* La1 Nb1 O8 Si2 (I-4m2): PBEsol atomic volume 12 A^3/atom
* N2 Nb1 Ti1 (Imma): PBE atomic volume 10 A^3/atom
* AgAuO (Cmme): r2SCAN atomic volume 18 A^3/atom
* cubic BaSnO3 (Pm-3m): rigid-ion Morse (force field) atomic volume 14 A^3/atom [measured: volume 13.87 Å³/atom (diffraction)]